First-principles data

- monoclinic MgNi2O3 (space group C2/m): rigid-ion Morse (force field) transverse speed of sound in a polycrystal 4.427 km/s, elastic Debye temperature 695.8 K
- hexagonal Sc3Hf3MnTeSe (space group P-6), magnetic ordering: ferromagnetic: BEEF-vdW (remark: doubtful: it includes the strain energy of another functional's geometry) formation energy -0.6 eV per atom
- monoclinic Mg2ZnHgSe4 (space group Cm): DD-PBE0 calculated band gap 1.9 eV
- orthorhombic aluminum orthoarsenate (space group C2221): SevenNet-l3i5+D3(BJ) (machine-learned potential) (remark: without LO-TO splitting) highest zone-center phonon frequency 952 cm⁻¹
- monoclinic BaGd2Se3 (space group C2/m): DFT-PBEsol bulk modulus 63 GPa
- trigonal In8N3As4P (space group P3m1): OFR2 density of states within about 0.4 eV of the Fermi level 0.117 states/eV per atom
- orthorhombic In5As3S3 (space group Pmm2): PET-OMAD-S (machine-learned potential) volume 28 Å³ per atom
- triclinic C6H16Al2Cl4N2 (space group P-1), +1% [010] uniaxial strain: HSE06+D3 calculated smallest direct gap 7.234 eV
- rhombohedral NaIn4I5 (space group R-3m), biaxially strained by +2.4% in the (0001) plane: DFT-PBEsol volume 39 Å³ per atom
- tetragonal Ta2Ru4CuNi (space group P4/mmm): SevenNet-0 (machine-learned potential) bulk modulus 245 GPa
- trigonal silver thioaluminate (space group P3m1): TASK hole mass (harmonic mean over directions) 0.760 m_e
- trigonal ZnHgSSe (space group P3m1): evGW0@r²SCAN calculated smallest direct gap 1.199 eV
- orthorhombic Nb7In (space group Cmmm), at p = 3 GPa: DFT (LDA) density of states within about 0.2 eV of the Fermi level 0.785 states/eV per atom
- tetragonal HgTaNi2 (space group P4/mmm): DFT-PBEsol elastic Debye temperature 276.6 K
- Fe3Co4Sn (space group P4/mmm): PET-OMat-S (machine-learned potential) lowest optical phonon at the zone centre (negative if imaginary) 111.7 cm⁻¹
- tetragonal Ru2Al3 (space group I4/mmm), biaxially strained by -0.5% in the (001) plane: DFT-r2SCAN volume 13 Å³ per atom
- monoclinic Ni3Bi2Te2 (space group C2/m): DFT-PBEsol volume 20 Å³ per atom
- cubic barium zirconium oxide: MS2 volume 15 Å³ per atom [lab value: volume = 14.73 Å³/atom (diffraction)]
- monoclinic La2CuP2O (space group C2/m), biaxially strained by -1.5% in the (001) plane: DFT-r2SCAN density of states within about 0.4 eV of the Fermi level 0.116 states/eV per atom, energy relative to the unstrained cell 6.441 meV/atom, mean in-plane stress, positive in tension -3.325 GPa
- orthorhombic Y2ScIrAl3Sn2 (space group Amm2): DFT-r2SCAN formation energy -0.9 eV per atom
- LaPdAl (space group P-6m2): AM05 calculated band gap 0.0 eV
- CaLaZn (space group I4mm): DFT-r2SCAN volume 31 Å³ per atom
- tetragonal FeCo9Zn2 (space group P4/mmm): PET-OMat-S (machine-learned potential) bulk modulus 161 GPa
- orthorhombic NbIr (space group Pnma): DFT-r2SCAN volume 16 Å³ per atom [lab value: NbIr (P4/mmm): volume = 15.66 Å³/atom (diffraction)]